Calculated properties

## CuAl2-type NiTa2
r²SCAN, from the optical spectrum results
plasma frequency of the conduction electrons: 3.94 eV

## Ba7Sn3O2 (Cmmm)
r²SCAN results
largest local moment: 0.29 Bohr magnetons
magnetisation μ_0M: 0.00 T
unsigned degree of spin polarisation at E_F: 0.00 %
energy gain of the FM state over the most stable alternative spin configuration: -19 meV per magnetic atom

## InNbHfC (P6_3mc)
r²SCAN results
crystal density: 9.99 g/cm³
energy relative to the most stable decomposition products: 2 meV atom⁻¹
cohesive energy: 6.38 eV/atom
D(E_F): 0.28 per eV per atom

## NaSb3O4Br2 (Amm2)
r²SCAN+rVV10 results
lattice thermal conductivity along the a axis at room temperature from the Boltzmann transport equation with r2SCAN: 3.47 W m⁻¹ K⁻¹
κ_ph(300 K) parallel to b from the Peierls–Boltzmann equation at the r²SCAN level: 3.59 W m⁻¹ K⁻¹
c-axis κ_lat at room temperature from first-principles Boltzmann transport (r²SCAN): 1.32 W m⁻¹ K⁻¹
phonon MFP at 50% of cumulative κ_L at room temperature from the Boltzmann transport equation with r2SCAN: 18.0 nm
lattice contribution to the thermal conductivity at room temperature (directional average, single isotope per element, r2SCAN + BTE): 2.80 W m⁻¹ K⁻¹
Γ_4ph/Γ_total of heat-carrying phonons at room temperature (r2SCAN, BTE): 9.9 %

## Ni6La5 (Cmmm)
phonons alone in r²SCAN, at 300 K results
electron λ_mfp (300 K, r2SCAN): 2.2 nm

## GaCdPS (Pca2_1)
DD-RSH-CAM with spin-orbit coupling results
computed energy band gap: 2.58 eV

## AgZn3V4O12 (R-3)
r²SCAN+U results
shear modulus μ: 105 GPa
Young's modulus: 270 GPa

## GaZn2CuTe4 (I-42m)
r²SCANh, of the electrons alone, at long wavelengths results
birefringence: 0.019
index of refraction: 2.912

## Mg2Ge2As3P (C2)
r²SCAN results
average volume per atom: 24.0 A^3/atom

## YCrTeO6 (P-31c)
r²SCAN+U results
computed energy band gap: 3.23 eV

## BiHgSb (Cm)
r²SCAN+rVV10 results
formation energy from the elements: 0.05 eV/atom

## Ga2CS (I-42d), temperature: 300
Boltzmann equation in PET-MAD, on a structure that the potential relaxed and DFT didn't results
average κ_L at room temperature (MLIP, BTE): 21.75 W m⁻¹ K⁻¹
largest eigenvalue of the κ_l tensor at room temperature (MLIP + BTE): 25.85 W m⁻¹ K⁻¹
lowest directional lattice thermal conductivity at room temperature from the Boltzmann transport equation with a machine-learning interatomic potential: 19.70 W m⁻¹ K⁻¹
ratio of κ_L along the most conductive direction to that along the least conductive at room temperature (Boltzmann transport, ML interatomic potential): 1.31
Tr(κ_L)/3 of the isotope-pure crystal at room temperature from the phonon Boltzmann equation with an ML interatomic potential: 22.36 W m⁻¹ K⁻¹
MLIP-BTE average phonon linewidth normalized by frequency at room temperature: 0.61 %

## In3NbTi4 (I4/mmm)
r²SCAN results
r2SCAN resistivity of a square wire of width 8 nm at room temperature, including any spin-orbit correction: 68.7 μΩ·cm
Drude relaxation time at room temperature (r2SCAN, with any spin-orbit correction): 20.9 fs
Ziman resistivity ρ_e-ph at T = 77 K (r²SCAN plus SOC correction, if any): 8.74 μΩ·cm
plasma energy ħω_p (r2SCAN): 2.03 eV
r2SCAN phonon-limited temperature coefficient of resistivity α at room temperature with any correction for spin-orbit coupling: 0.366 % per K
ρ_max/ρ_min over directions (r2SCAN, SOC-corrected where applicable): 1.95

## K2SnTe2 (Cmc21), (010) surface
r²SCAN+rVV10 results
remark: perhaps lowered by a distortion
surface energy: 0.30 J/m2

## Nb3CaO6 (Immm)
HSE results
formation energy from the elements: -2.73 eV/atom

## Bi4Te3S3 (Cm), temperature: 300
r²SCAN+rVV10 results
phonon thermal conductivity κ_ph in the direction where it is highest, from the Boltzmann equation with r2SCAN at room temperature: 2.11 W m⁻¹ K⁻¹
lattice contribution to the thermal conductivity at room temperature (directional average, single isotope per element, r2SCAN + BTE): 1.45 W m⁻¹ K⁻¹
Γ_4ph/Γ_total of heat-carrying phonons at room temperature (r2SCAN, BTE): 9.0 %
phonon MFP at 50% of cumulative κ_L at room temperature from the Boltzmann transport equation with r2SCAN: 44.9 nm
lattice thermal conductivity along the a axis at room temperature from the Boltzmann transport equation with r2SCAN: 0.43 W m⁻¹ K⁻¹
κ_ph(300 K) parallel to b from the Peierls–Boltzmann equation at the r²SCAN level: 2.11 W m⁻¹ K⁻¹

## CuSbP2Se6 (R-3)
HSE06 with spin-orbit coupling results
computed energy band gap: 1.59 eV

## W4Ca7O19 (C2/m)
HSE results
formation energy from the elements: -2.68 eV/atom

## Gd2ZrO5 (P21/c), (21-1) surface
r²SCAN results
surface energy: 0.98 J/m2

## HfSrP2 (R-3m), temperature: 350, mass of: Hf, mass: 91.2
Boltzmann equation in r²SCAN, with Hf's mass set to 91.2 results
mean relative phonon linewidth at 350 K (BTE, r2SCAN, one element's mass changed): 0.99 %
wave-like tunneling fraction of the lattice thermal conductivity at 350 K from the Boltzmann transport equation in r2SCAN with the mass of one element altered: 1.16 %
r2SCAN BTE 4ph share of heat-carrying phonon scattering at T = 350 K with mass substitution on one element: 7.7 %
mean free path above which phonons carry half of the heat at 350 K (Boltzmann transport equation, r²SCAN, altered mass for one element): 27.7 nm

## BiBa6P3 (Pmn2_1)
HSE results
computed min. direct gap: 1.36 eV

## ZnFeC2O6 (R-3)
Boltzmann equation in r²SCAN+U results
remark: without scattering by spins
ratio of κ_ph along the most conductive direction to that along the least conductive (300 K, Boltzmann equation, r²SCAN+U): 1.15
r2SCAN+U BTE phonon thermal conductivity κ_ph in the direction of poorest heat conduction at room temperature: 5.14 W m⁻¹ K⁻¹
r2SCAN+U direction-averaged lattice thermal conductivity κ_L at room temperature: 5.46 W m⁻¹ K⁻¹

## MgZn2Se3 (Imm2)
Boltzmann equation in r²SCAN+rVV10 results
fraction of the phonon thermal conductivity carried by interband tunneling at room temperature (r2SCAN BTE): 0.80 %
max/min LTC anisotropy at room temperature (DFT-r2SCAN + BTE): 1.16
lattice thermal conductivity along the least conductive direction at room temperature (BTE, r2SCAN): 12.81 W m⁻¹ K⁻¹
mean phonon Γ/ω at room temperature (r2SCAN BTE): 0.90 %
isotropically averaged lattice contribution to the thermal conductivity at room temperature (vdW-corrected r2SCAN): 13.51 W m⁻¹ K⁻¹
experimental value: MgZn2Se3 (alloy, P63mc): thermal conductivity = 2.287 W/(m K) (295 K, photopyroelectric calorimetry)

## gamma''-Ni3Nb (I4/mmm)
r²SCAN results
formation energy from the elements: -0.27 eV/atom
experimental value: Ni3Nb (δ): formation enthalpy = -130 kJ/mol